Calculations on GaAlNAs (space group P3m1) (biaxially strained by -0.8% in the (0001) plane) with GGA-PBEsol yield a theoretical E$_g$ of 0.00 eV.

Calculations on ordered Hf$_{0.75}$Zr$_{0.25}$S$_2$ (space group Pmm2) with GGA-PBEsol yield a mass per unit volume of 6.189 g/cm3, an average nearest-neighbor distance of 2.514 Å, a lattice constant a of 4.340 Å, a lattice constant b of 8.666 Å, a lattice parameter c of 6.300 Å and an average nearest-neighbor distance at the 2-coordinate S site of 2.517 Å.

With GGA-PBEsol, we obtain for BiOBr (space group Pnma) (biaxially strained by +0.75% in the (001) plane) a theoretical minimum direct band gap of 2.853 eV. As measured, unstrained BiOBr (P4/nmm) has a smallest direct gap of 3.0 eV (293 K, optical absorption).

Calculations on Al3P2As (space group P3m1) (+0.5% uniaxial strain along [0001]) with GGA-PBE yield a lattice constant a of 3.934 Å, a lattice parameter c of 19.51 Å, a mass per unit volume of 2.767 g/cm3, an average nearest-neighbor distance of 2.411 Å, a minimum first-shell distance around P of 2.400 Å and a longest P–X distance (X = first-shell neighbor) of 2.404 Å.

With HSE, we obtain for LuYAl2O6 (space group Imm2) a theoretical E$_g$ of 6.22 eV.

Calculations on Ta$_2$O$_5$ (space group Pmm2) (biaxially strained by +1.2% in the (001) plane) with PW91 yield an electron effective mass of 0.55 m0.

With PBE0@PBE, we obtain for quartz (SiO$_2$) (space group P3$_1$21) (under uniaxial strain of +2% in the [0001] direction, other dimensions fixed) a theoretical E$_g$ of 8.38 eV. In experiments on unstrained SiO2 (quartz, P3121), the band gap is 9.0 eV (approximate).

With GGA-PBEsol, we obtain for Y$_2$Ni$_2$BiSb (space group R3m) (biaxially strained by +3% in the (0001) plane, cell otherwise fixed) (remark: doubtful: the gap is so narrow that the bands may be crossed or inverted) a theoretical minimum direct band gap of 0.762 eV.

Calculations on CuSiO3 (space group R32) with GGA-PBEsol (remark: doubtful) yield a net spin moment of 0.20 μB per atom.

Calculations on SiPb (space group P6$_3$mc) (pressurized to 2 GPa) with MS2 yield a theoretical E$_g$ of 0.00 eV.

With GGA-PBEsol, we obtain for Pd4Ni3 (space group R-3m) (+2% biaxial strain in the (0001) plane) a density of states N(E) averaged over approximately E$_F$ ± 0.2 eV of 1.611 states/eV per atom, a spin polarisation in the vicinity of the Fermi level of -69.79 %, a maximum spin magnetic moment on a single atom of 0.928 Bohr magnetons, a strain energy E$_s$ of 11.24 meV atom⁻¹ and an average in-plane stress (σ$_{xx}$ + σ$_{yy}$)/2 (tensile > 0) of 6.631 GPa.

Calculations on Sr2Mn2O5 (space group Pbam) with SCAN (remark: not the ground state; doubtful: it includes the strain energy of another functional's geometry) yield an E$_{form}$ of -2.68 eV atom⁻¹.

With MACE-MPA-0 (machine-learned potential), we obtain for TaTiO$_4$ (space group Cmmm) a volume of 11.4 Å^3/atom.

With HSE06@PBE, we obtain for ordered W$_{0.5}$Mo$_{0.5}$O$_3$ (space group Pmm2) a theoretical E$_g$ of 1.84 eV.

With HSE06@PBE, we obtain for InTe (space group P-6m2) (at 1.5 GPa) a theoretical minimum direct band gap of 0.868 eV. Measurements on InTe (I4/mcm) at ambient pressure find a band gap of 0.22 eV (polycrystal, optical absorption).

Calculations on Ni$_3$In$_2$Bi$_2$ (space group C2/m) with GGA-PBEsol yield a density of states N(E) averaged over approximately E$_F$ ± 0.2 eV of 0.504 states/eV per atom.

With PBE+D3(BJ), we obtain for NbMoS$_2$Se$_2$ (space group P3m1) (biaxially strained by -1.6% in the (0001) plane) a density of states N(E) averaged over approximately E$_F$ ± 0.2 eV of 0.457 states/eV per atom, a strain energy E$_s$ of 7.560 meV atom⁻¹ and an average in-plane stress (σ$_{xx}$ + σ$_{yy}$)/2 (tensile > 0) of -3.814 GPa.

With rev-vdW-DF2, we obtain for Sc$_2$PCl$_2$Br (space group P2/m) (remark: doubtful) a hole conductivity effective mass (directional harmonic mean) of 2.493 m0.

With MACE-MPA-0 (machine-learned potential), we obtain for Mg$_3$MnTe$_4$ (space group P-4m2) (biaxially strained by +0.75% in the (001) plane) a strain energy E$_s$ of 0.441 meV atom⁻¹ and an average in-plane stress (σ$_{xx}$ + σ$_{yy}$)/2 (tensile > 0) of 0.275 GPa.

With GW (G0W0@PBE), we obtain for rhombohedral BaTiO$_3$ a theoretical minimum direct band gap of 4.065 eV. In the lab, BaTiO3 (tetragonal, P4mm) shows a smallest direct gap of 3.13 eV (single crystal, 298 K, from k^2 extrapolation, optical absorption edge).

With r2SCAN+rVV10, we obtain for FeNbAs2Cl2 (space group P-6m2) (+2% biaxial strain in the (0001) plane, other dimensions held) a density of states N(E) averaged over approximately E$_F$ ± 0.2 eV of 0.583 states/eV per atom, a spin polarisation in the vicinity of the Fermi level of -19.77 % and a maximum spin magnetic moment on a single atom of 2.267 Bohr magnetons.

With r²SCAN, we obtain for Sn3Zr3P5N3 (space group P-6) a volume of 23.9 Å^3/atom.

Calculations on Zr$_4$CAs$_4$ (space group I4/mmm) with SCAN yield a theoretical E$_g$ of 0.00 eV.

Calculations on CoNi$_2$Pd$_2$ (space group R3m) with vdW-DF yield a net spin moment of 0.73 μB per atom.